DFT results

compound, space group, system, theory, remark, result, observed
CuVTi₂, P4₂/mmc, -, r2SCAN+D3(BJ), -, density of states N(E) averaged over approximately EF ± 0.4 eV 0.959 states/eV per atom, -
Al₂InScN₄, P2/m, +2% (001) biaxial strain, DFT (r2SCAN), -, strain energy Es 13.10 meV per atom; avg. in-plane stress (+ = tension) 10.29 GPa, -
La₂CdN₂, I4/mmm, -, DFT (r2SCAN), -, average volume per atom 19.7 A^3/atom, -
BiCd₂Ag₃O₆, C2/m, -, DFT (LDA), -, density of states N(E) averaged over approximately EF ± 0.4 eV 0.249 states/eV per atom, -
sodium disulfide, Cmce, -, DFT-PBEsol, -, average volume per atom 21.9 A^3/atom, NaS (R-3m): volume = 26.23 Å³/atom (diffraction)
ordered In₀.₅Ga₀.₅P, Cmmm, external pressure of 3 GPa, DFT-PBEsol, doubtful, one-third of the trace of the high-frequency dielectric tensor 9.979; mean long-wavelength refractive index 3.159, -
Br₃F, Cmc2₁, external pressure of 6 GPa, HSE06+D3, -, computed band gap Eg 2.31 eV, -
Mg₂Ca₂PAsI₂, P2/m, -, DFT-PBEsol, -, ρ 3.746 g/cm³; average nearest-neighbor distance 2.784 Å; a-axis length 7.215 Å; b-axis lattice constant 4.163 Å; cell length c 7.649 Å; conventional unit-cell parameter β 109.5 deg, -
ordered In₀.₂₅Ga₀.₇₅Sb, Cm, -, DFT (LDA), -, average volume per atom 29.6 A^3/atom, -
orthorhombic cesium lead bromide, -, +2.4% uniaxial strain parallel to [100], hybrid DFT (HSE06), -, computed Eg^dir 3.873 eV, -
chalcopyrite cadmium germanium phosphide, -, -2% (110) biaxial strain, HISS, -, computed band gap Eg 2.03 eV, unstrained CdGeP2 (I-42d): band gap = 1.8 eV (0 K)
Nb2Co5Rh, I4/mmm, -, DFT-PBEsol, -, B0 264 GPa, -
aluminum niobate, P2/c, -, SCAN, doubtful: it includes the strain energy of another functional's geometry, enthalpy of formation -3.18 eV per atom, -
CsRb3Te2, P-4m2, -, r2SCAN+D3(BJ), doubtful: it includes the strain energy of another functional's geometry, enthalpy of formation -1.21 eV per atom, -
strontium aluminum tantalate, C2/m, -, AM05, -, average volume per atom 11.8 A^3/atom, -
AlInGa2S4Se2, P1, -, hybrid DFT (HSE06), -, computed Eg^dir 1.796 eV, -